- Co2MnSe4 [C2/m, no. 12]: SevenNet-l3i5 (machine-learned potential) lowest Γ-point phonon frequency excluding acoustic modes (imaginary reported as negative) 89.24 cm^-1
- Cu2La2S5 [P42/m, no. 84]: optB88-vdW electronic DOS in a window of about ±0.4 eV centered on the Fermi energy 0.316 states/eV per atom
- A15 SnV3, biaxial ε∥ = -0.5%, (111) plane: HSE06 V/N 15 Å3/atom [expt.: unstrained SnV3 (Pm-3n): volume = 15.23 Å³/atom (diffraction)]
- MoS2 [P63mc, no. 186], fixed VS2 cell: TPSS electronic DOS in a window of about ±0.2 eV centered on the Fermi energy 0.380 states/eV per atom